First-principles data

- alpha-Zr (P63/mmc): PBE volume per atom 23.4 A^3/atom; vs experiment: volume = 23.28 Å³/atom (diffraction)
- Pb2NCl (R-3m): r2SCAN volume per atom 22.3 A^3/atom
- SnWO5 (Pmm2): CHGNet 0.3.0 (machine-learned potential) volume per atom 13.2 A^3/atom
- InGa2AlO6 (Cm), at 3 GPa: PBE volume per atom 11.3 A^3/atom
- α-Cs3Sb2Cl9 (P321), at 2 GPa: PBEsol volume per atom 28.9 A^3/atom; vs experiment: Cs3Sb2Cl9 (P321) at ambient pressure: volume = 33.68 Å³/atom (diffraction)
- trigonal Al2NP (P3m1): PBEsol+D3(BJ) volume per atom 14.8 A^3/atom
- rhombohedral Sc3InO6 (R3), -1.2% uniaxial strain along [0001]: PBE volume per atom 12.2 A^3/atom
- trigonal SrGaGeH (P3m1), +2% biaxial strain in the (10-10) plane: r2SCAN volume per atom 19.9 A^3/atom
- tetragonal PtNi2 (I4/mmm), -1.6% uniaxial strain along [110]: PBE volume per atom 12.6 A^3/atom
- Zr2N2O (I4/mmm): PBE volume per atom 18.1 A^3/atom
- rhombohedral InGaSbAs (R3m): PET-OMat-S (machine-learned potential) volume per atom 30.0 A^3/atom
- trigonal Ti2SSe2Te (P3m1): r2SCAN+D3(BJ) volume per atom 22.8 A^3/atom
- monoclinic HfW2ZrO8 (P2/m): PBEsol volume per atom 11.9 A^3/atom
- orthorhombic Sn2S3Te (Ima2): MACE-MPA-0 (machine-learned potential) volume per atom 26.6 A^3/atom
- brannerite-type manganese(II) metavanadate (C2/m): PBEsol volume per atom 10.8 A^3/atom; vs experiment: volume = 11.39 Å³/atom (diffraction)
- rhombohedral SiGe (R-3m): LDA volume per atom 17.0 A^3/atom
- tetragonal MoAl2 (I4/mmm): PBEsol volume per atom 15.1 A^3/atom
- Cd6PAs3 (R-3m): PBEsol volume per atom 24.7 A^3/atom
- cubic monocalcium silicate perovskite: PBE volume per atom 9.4 A^3/atom; vs experiment: CaSiO3 (P-1): volume = 12.18 Å³/atom (diffraction)
- tetragonal BaNi2As2: PBE volume per atom 20.4 A^3/atom
- tetragonal InScN2 (P-4m2), -1% biaxial strain in the (001) plane: PBEsol volume per atom 14.8 A^3/atom
- tetragonal VWMo2Si8 (I-4m2): PBEsol volume per atom 13.2 A^3/atom
- orthorhombic Ti3MoAl8 (Amm2): r2SCAN volume per atom 15.5 A^3/atom
- alpha-chromium sesquioxide: rigid-ion Morse (force field) volume per atom 9.8 A^3/atom; vs experiment: volume = 9.66 Å³/atom (diffraction)
- trigonal CdHgZn2Se4 (P3m1), -1% biaxial strain in the (11-20) plane: Stillinger-Weber (force field) volume per atom 24.9 A^3/atom
- trigonal In8TeS3Se4 (P3m1), +2% uniaxial strain along [1-100]: PBE+D3(BJ) volume per atom 29.2 A^3/atom
- Rb2AuInBr6 (Fm-3m): WC volume per atom 32.4 A^3/atom
- trigonal WMoB4 (P-3m1), +1.2% biaxial strain in the (0001) plane: MACE-MPA-0 (machine-learned potential) volume per atom 9.4 A^3/atom
- VC (P-6m2), -2% biaxial strain in the (0001) plane: MACE-MPA-0 (machine-learned potential) volume per atom 9.2 A^3/atom; vs experiment: unstrained VC (Fm-3m): volume = 9.14 Å³/atom (diffraction)
- monoclinic HfTi2O6 (C2): PBEsol volume per atom 20.8 A^3/atom
- cubic indium trifluoride (Pm-3m): PBEsol volume per atom 17.7 A^3/atom; vs experiment: InF3 (R-3c): volume = 15.19 Å³/atom (diffraction)
- trigonal LaAl2Ge2 (P-3m1), -1.5% biaxial strain in the (0001) plane: PBEsol volume per atom 21.6 A^3/atom; vs experiment: unstrained LaAl2Ge2 (P-3m1): volume = 22.43 Å³/atom (diffraction)